DFT results

Q: What does PBE+U give for VTi3Na2O9 (C2/m, No. 12)?
A: The volume is 12.6 Å³ per atom.

In experiments on SrSnO3 (perovskite, Pnma), the optical gap is 4.06 eV.
Q: What does SCAN give for SrSnO3 (P4/mbm)?
A: The calculated band gap is 2.63 eV.

Task: estimate the PET-OMAD-S+D3(BJ) (machine-learned potential) result for IGZO (R3m, No. 160) (uniaxial strain ε = -3.6% along [0001]).
Answer: volume 11.4 Å³ per atom

Task: estimate the DFT-LDA result for Pd2NiAg2Cu7 (Pmm2).
Answer: density of states within about 0.4 eV of the Fermi level 0.431 states/eV per atom

Task: estimate the SevenNet-l3i5 (machine-learned potential) result for PbSi2CGe2 (P3m1, No. 156).
Answer: volume 19.0 Å³ per atom

Task: estimate the DFT (PBE) result for AgScTe2 (R3m, No. 160).
Answer: hole mass (harmonic mean over directions) 0.239 m_e

Task: estimate the DFT-LDA result for AlAg2YH8 (I-4, No. 82) (remark: doubtful: it includes the strain energy of another functional's geometry).
Answer: energy of formation -0.13 eV per atom

As measured, unstrained Si3N4 (amorphous) has a band gap of 5.0 eV (stoichiometric).
Q: What does HSE06@PBE give for β-silicon nitride (shear strain of +1.5% between the [11-20] and [1-100] directions)?
A: The calculated band gap is 5.71 eV.

Task: estimate the DFT (PBE) result for Sc6InN7 (C2/m).
Answer: calculated smallest direct gap 1.179 eV

Q: What does PBE+D3(BJ) give for ordered Sn0.5Ge0.25Si0.25 (P-4m2, No. 115) (-1% (001) biaxial strain)?
A: The energy relative to the unstrained cell is 1.558 meV/atom and the mean in-plane stress, positive in tension is -0.913 GPa.

Task: estimate the optB88-vdW result for SnGa2NiO6 (P-6m2, No. 187).
Answer: density of states within about 0.2 eV of the Fermi level 0.127 states/eV per atom

Q: What does r²SCAN+D3(BJ) give for ReV2WS8 (Pmm2, No. 25)?
A: The density is 5.839 g/cm³, the mean distance to the nearest neighbour is 2.349 Å, the lattice constant a is 3.139 Å, the lattice constant b is 12.10 Å, the lattice constant c is 5.455 Å and the mean distance from the V site to its 6 nearest neighbours is 2.344 Å.

Task: estimate the revPBE+D3(BJ) result for SiC3 (P-6m2, No. 187).
Answer: volume 11.3 Å³ per atom

Task: estimate the rev-vdW-DF2 result for scandium tantalate (P21, No. 4) (uniaxial strain ε = +1% along [100]).
Answer: calculated smallest direct gap 3.200 eV

Q: What does DFT (PBE) give for ordered Mg0.5Zn0.5O (C2/c, No. 15) (remark: doubtful: it includes the strain energy of another functional's geometry)?
A: The energy relative to the C2/m order is -0.071 meV/atom.

Q: What does SevenNet-0 (machine-learned potential) give for Pd8Ta3Si (P-6m2)?
A: The elastic constant C11 is 101.5 GPa, the elastic constant C12 is 339.7 GPa, the elastic constant C13 is 140.1 GPa, the elastic constant C33 is 272.4 GPa and the elastic constant C44 is -1.60 GPa.

Q: What does r2SCAN meta-GGA give for ordered WReSe0.5Te3.5 (P3m1, No. 156)?
A: The density of states within about 0.4 eV of the Fermi level is 0.316 states/eV per atom, the spin polarisation near the Fermi level is 58.50 % and the largest spin moment on one atom is 1.050 μB.

Task: estimate the r²SCAN+rVV10 result for In2Al3N5 (R3m) (on the lattice of Ga2Al3N5).
Answer: calculated smallest direct gap 1.720 eV

Task: estimate the PET-OMat-S (machine-learned potential) result for Ir4ScGd (F-43m, No. 216).
Answer: energy of formation -0.76 eV per atom

In the lab, HfO2 (monoclinic, P21/c) shows a formation enthalpy of -1144 kJ/mol.
Task: estimate the MACE-MPA-0+D3(BJ) (machine-learned potential) result for hafnium oxide (P42/nmc, No. 137).
Answer: energy of formation -3.77 eV per atom

In experiments on CdSe (P63mc), the longitudinal speed of sound is 3.68 km/s (polycrystal, 295 K, ultrasonic pulse-echo), the transverse speed of sound is 1.622 km/s (polycrystal, 295 K, ultrasonic pulse-echo) and the Debye temperature is 180 K.
Task: estimate the MACE-MPA-0+D3(BJ) (machine-learned potential) result for zinc-blende cadmium selenide.
Answer: longitudinal speed of sound in a polycrystal 3.260 km/s, transverse speed of sound in a polycrystal 1.412 km/s and elastic Debye temperature 154.7 K

Q: What does r2SCAN meta-GGA give for Si2CrMo2N5 (R3m, No. 160) (remark: not the ground state)?
A: The net moment is 0.30 μB per atom.

In the lab, WN (phase not stated) shows a Young's modulus of 390 GPa (single crystal).
Task: estimate the PET-OMAD-S (machine-learned potential) result for δ-tungsten mononitride.
Answer: shear modulus (Hill average) 119.1 GPa, Young's modulus (Hill average) 321.8 GPa, elastic constant C11 557.2 GPa, elastic constant C12 213.4 GPa, elastic constant C13 286.0 GPa and elastic constant C33 573.3 GPa

Q: What does DFT-LDA give for a sheet of niobium disulfide?
A: The work function is 6.32 eV.